Formula  Space group  System  Functional  Remark  Result  experimental value
TiNiSi2  P4/mmm  -  LAK  -  V/N 13 Å³/atom  -
cubic MgCdBaTeO6  F-43m, No. 216  -  r²SCAN  -  V/N 13 Å³/atom  -
hexagonal V3Ti3GeSi2  P-62m, No. 189  -  MACE-MPA-0 (machine-learned potential)  -  K0 144 GPa  -
trigonal barium diiodide (BaI2)  P-3m1, No. 164  -  PBE+D3  doubtful: it includes the strain energy of another functional's geometry  structural energy difference relative to the Pnma form 58.25 meV per atom  -
hexagonal ordered Ge0.5Si0.5C  P-6m2, No. 187  -  PBE0  -  theoretical band-gap energy 3.0 eV  -
Ta6NbC7  Immm  +1% biaxial strain in the (001) plane  PBEsol  -  D(E) averaged from about 0.4 eV below to about 0.4 eV above EF 0.323 states/eV per atom; strain energy 4.820 meV per atom; average in-plane normal stress (+ tensile, − compressive) 6.933 GPa  -
FePb2TaO6  Pmna  -  rSCAN  not the ground state  D(E) averaged from about 0.4 eV below to about 0.4 eV above EF 0.099 states/eV per atom; electron spin polarization in an energy window around EF -50.14 %; largest atomic spin magnetic moment 4.019 Bohr magnetons  FePb2TaO6 (alloy, R3m): ordered moment 3.08 μB (for Fe, 10 K, neutron powder diffraction)
monoclinic AuCsBr2Cl  Cm, No. 8  at 1.5 GPa  SevenNet-l3i5 (machine-learned potential)  doubtful  V/N 32 Å³/atom  -
tetragonal germanium(IV) oxide  -  -  PW91  -  lowest zone-center optical phonon frequency (negative if imaginary) 91.64 cm⁻¹  -
B1 lead monotelluride  -  +2.4% uniaxial strain along [001], other dimensions held  PBE  -  theoretical lowest direct band-gap energy E_dir 0.904 eV  unstrained PbTe (rocksalt, Fm-3m): smallest direct gap 0.32 eV (300 K, direct)
cubic ordered Mg0.5Zn0.5Sc2O4  F-43m, No. 216  -  PBE  -  CBM effective mass 0.57 m_e  -
trigonal W3CsCl9  P-3, No. 147  -0.8% biaxial strain in the (0001) plane  r²SCAN  -  V/N 26 Å³/atom  -
CoSb2Te4  -  atomically thin sheet, -1.5% biaxial strain in its plane  PBE  doubtful  D(E) averaged from about 0.2 eV below to about 0.2 eV above EF 0.416 states/eV per atom  -
hexagonal Ga2Y  P6/mmm, No. 191  -  PBE  -  D(E) averaged from about 0.2 eV below to about 0.2 eV above EF 0.419 states/eV per atom; mean Fermi velocity ⟨vF⟩ 6.412 10⁵ m/s  -
wurtzite AlSb  P63mc  +0.75% biaxial strain in the (0001) plane  PBEsol  without LO-TO splitting  highest optical phonon frequency at Γ 316 cm⁻¹  unstrained AlSb (F-43m): highest zone-centre phonon 319 cm⁻¹ (infrared reststrahlen reflectivity)
In2O3  P-3m1  -  r²SCAN  -  crystal density 7.430 g/cc; ⟨dNN⟩ 2.160 Å; cell length a 3.430 Å; lattice parameter c 6.092 Å; average distance from the In site to its 7 nearest neighbors 2.308 Å  In2O3 (Ia-3): density 7.2 g/cm³
CuGaS2  R3m  -  MACE-MPA-0 (machine-learned potential)  -  V/N 18 Å³/atom  CuGaS2 (I-42d): volume 18.72 Å³/atom (diffraction)
TaCoCuAl  P4mm  -  PBEsol  -  D(E) averaged from about 0.2 eV below to about 0.2 eV above EF 0.655 states/eV per atom; mean Fermi velocity ⟨vF⟩ 3.495 10⁵ m/s  -
AgCuAl6  P-6m2  at 2.5 GPa  WC  -  V/N 16 Å³/atom  -
orthorhombic SnSi11  C222, No. 21  -  r²SCAN  -  formation energy from the elements 0.5 eV per atom  -
Sn5ZnO6  Pmm2  -2% uniaxial strain along [010]  r²SCAN+D3(BJ)  -  V/N 17 Å³/atom  -
Ca3P4  Fdd2  -  PBE  doubtful  CBM effective mass 0.43 m_e  -
cubic GaCd3N  Pm-3m, No. 221  -  PBEsol  -  orientationally averaged unscreened plasma frequency 5.108 eV; orientation-averaged ρλ product 10.69 10⁻¹⁶ Ω m²; polycrystalline Poisson's ratio ν (Hill average) 0.417; longitudinal wave speed cL in a polycrystal 3.520 km/s; transverse elastic wave velocity in the polycrystal 1.327 km/s; Debye temperature (elastic) 168.1 K  -
BaTeO3  P21/m  -  PBEsol  -  formation energy from the elements -2.0 eV per atom  -
TaWCSi  C2/m  +2.4% biaxial strain in the (001) plane  PBE  -  D(E) averaged from about 0.2 eV below to about 0.2 eV above EF 0.424 states/eV per atom  -
spinel In2MnO4  -  +1.5% biaxial strain in the (001) plane, other dimensions held  PET-OMat-S (machine-learned potential)  without LO-TO splitting  highest optical phonon frequency at Γ 532 cm⁻¹  -
hexagonal tungsten silicide (WSi2)  P6/mmm, No. 191  -  LDA  doubtful: it includes the strain energy of another functional's geometry  E − E(MoSi2-type) 700.9 meV per atom  -
Mn2PCl  Cm  +2.4% biaxial strain in the (001) plane  PBE  -  theoretical band-gap energy 0.0 eV  -
monoclinic TiHf2GeO8  P2, No. 3  +1.5% uniaxial strain along [001]  GLLB-SC  doubtful  CBM effective mass 1.73 m_e  -
Ge2SbInTe5  P3m1  P3m1 order with 40% unlike pairs  rVV10  -  V/N 31 Å³/atom  -
PbMgSSe  Pm  at 4 GPa  r²SCAN+rVV10  -  V/N 23 Å³/atom  -
Pd3Fe  C2/m  -  PBEsol  -  D(E) averaged from about 0.2 eV below to about 0.2 eV above EF 0.952 states/eV per atom; mean Fermi velocity ⟨vF⟩ 3.250 10⁵ m/s; electron spin polarization in an energy window around EF -60.38 %; largest atomic spin magnetic moment 3.131 Bohr magnetons  Pd3Fe (ordered AuCu3 type, Pm-3m): ordered moment 2.73 μB (for Fe)